crystal & symmetry & case & method & calculated E$_g$ [eV] & measured \\
\hline
LaO2 & C2/m & - & HSE06 & 5.53 & - \\
AlRu$_3$Sc$_2$ & Cmmm, No. 65 & - & OFR2 & 0.00 & - \\
Ca$_5$B$_3$O$_9$F & Cm, No. 8 & at 6 GPa & WC & 4.52 & - \\
AlW & Fd-3m, No. 227 & - & optB88-vdW & 0.00 & - \\
ordered In$_{0.5}$Ga$_{0.25}$Al$_{0.25}$P & No. 160 & cell parameters taken from In$_2$GaAlAs$_4$ & evGW0@PBEsol & 1.19 & unstrained In0.5Ga0.25Al0.25P (alloy, F-43m): band gap 2.25 eV (disordered alloy, at direct-indirect crossover composition) \\
Mg2ZnN2 & I4/mmm & - & LDA & 0.41 & - \\
PbTe & P63/mmc & +1.6% uniaxial strain along [11-20], other dimensions held & HSE06 & 0.38 & unstrained PbTe (rock salt, Fm-3m): band gap 0.31 eV (300 K) \\
SiS$_2$ & P3$_2$21, No. 154 & at 4.5 GPa & r²SCAN & 2.52 & - \\
AlIn$_2$N$_3$ & P3m1, No. 156 & at 5 GPa & r²SCAN & 0.77 & - \\
In4AlBi2Sb3 & P1 & - & LDA & 0.00 & - \\
hexagonal La$_2$O$_3$ & P-3m1, No. 164 & -1.5% uniaxial strain along [1-100] & r2SCAN0 & 6.33 & unstrained La2O3 (P-3m1): band gap 5.5 eV (optical edge) \\
AlBiF$_6$ & R-3, No. 148 & - & optB88-vdW & 5.29 & - \\